Simulation summary

[r²SCAN] CoMnRu₃ (I4mm, No. 107) (remark: not the ground state; doubtful): atomic volume = 13.2 A^3/atom
[r2SCAN+D3(BJ)] C₃H₃N₇O₃ (P1̄, No. 2), +1.6% biaxial strain parallel to (100): atomic volume = 10.9 A^3/atom [experimental value: unstrained C3H3N7O3 (P-1): volume 10.86 Å³/atom (150 K, diffraction)]
[MACE-MPA-0 (machine-learned potential)] Ni₃PSr₄ (Pmm2, No. 25): atomic volume = 26.2 A^3/atom
[GGA-PBEsol] GaMn₂Mo (Fm3̄m, No. 225): atomic volume = 12.3 A^3/atom
[r2SCAN+D4] 1T-SiTe₂: atomic volume = 28.1 A^3/atom
[LAK] AuBiCa (P6₃mc, No. 186), +3% biaxial strain parallel to (0001): atomic volume = 29.6 A^3/atom [experimental value: unstrained AuBiCa (F-43m): volume 26.80 Å³/atom (diffraction)]
[r2SCAN+rVV10] C₄H₁₂F₄O₂Te₂Ge₂ (P1̄, No. 2), 4.5 GPa: atomic volume = 9.8 A^3/atom
[rev-vdW-DF2] C₂N₂Se₂Sn (P1̄, No. 2): atomic volume = 21.2 A^3/atom